1. InGa3AsP3 in Pmm2, #25: HSE computed energy band gap 1.65 eV
2. potassium lanthanum fluoride in Cm, #8: HSE computed energy band gap 9.29 eV
3. CsInO2 in I-42d: HSE computed energy band gap 3.41 eV
4. O-form phosphorus pentoxide: HSE computed energy band gap 7.67 eV [lab value: P2O5 (amorphous): optical gap 8.6 eV (UV absorption edge)]
5. SrSn2GeSe4 in Cmmm, #65: r2SCAN+rVV10 computed energy band gap 0.00 eV
6. Cu2HgGeS4 in I-4: r²SCAN computed energy band gap 0.38 eV [lab value: Cu2HgGeS4 (high-temperature orthorhombic, Pmn21): band gap 1.6 eV]
7. CsH2F3 in C2: DD-r2SCANH with spin-orbit coupling computed energy band gap 13.09 eV
8. Li2BiSbS4 in Cm: HSE computed energy band gap 0.32 eV
9. SrSiO3 in Pm-3m: HSE computed energy band gap 4.73 eV
10. NaLuSe2 in R-3m, #166: HSE computed energy band gap 2.71 eV
11. NaAlTe2 in Fdd2: r2SCAN+rVV10 computed energy band gap 2.72 eV
12. HfSeS in F-43m, #216: HSE computed energy band gap 0.99 eV
13. Ba3In2Ge2 in Immm, #71: r²SCAN computed energy band gap 0.00 eV
14. NaI3Br3 in P-1, #2: HSE computed energy band gap 1.93 eV
15. CaAuBi in P63/mmc: r²SCAN computed energy band gap 0.00 eV
16. Na3Sc7S12 in C2/m, #12: HSE computed energy band gap 2.33 eV
17. PdNb2O6 in Immm, #71: HSE computed energy band gap 1.71 eV
18. claudetite (As2O3) in P21/c: HSE06+D3 computed energy band gap 5.04 eV [lab value: band gap 4.0 eV (monoclinic)]
19. lanthanum copper oxyselenide in P4/nmm, #129: HSE06+D3 computed energy band gap 2.66 eV [lab value: band gap 2.8 eV (direct)]
20. NaLiS in P4/nmm, #129: DD-RSH-CAM computed energy band gap 5.41 eV
21. Ge2TeSe in R3m, #160: r2SCAN+rVV10 computed energy band gap 0.23 eV
22. cubic barium yttrium tantalate, start: r²SCAN: GW (G0W0 from r2SCAN) computed energy band gap 5.49 eV [lab value: band gap 4.6 eV (powder, diffuse reflectance)]
23. TlGaSn2Te6 in P1, #1: HSE computed energy band gap 1.31 eV
24. MgAlAsTe in P3m1: HSE computed energy band gap 1.01 eV
25. SeO2 in P41212: r2SCAN+rVV10 computed energy band gap 3.03 eV
26. Cd3Se2Br2 in P-4m2, #115: HSE computed energy band gap 2.26 eV
27. RbBa3As2H in Imm2: HSE computed energy band gap 1.13 eV
28. In3AlAsP3 in Pmm2, #25: HSE computed energy band gap 1.53 eV
29. WMoSe4 in P-6m2: HSE computed energy band gap 1.68 eV [lab value: Mo0.5W0.5Se2 (monolayer, P63/mmc): optical gap 1.57 eV (monolayer, 300 K, photoluminescence)]
30. Ti2O3(OH)2·2H2O in C2/m, #12: HSE computed energy band gap 4.61 eV
31. Li3BaZn2 in Cmcm: r²SCAN computed energy band gap 0.00 eV
32. LiTaOF4 in C2: GW (G0W0 from r2SCAN) computed energy band gap 7.85 eV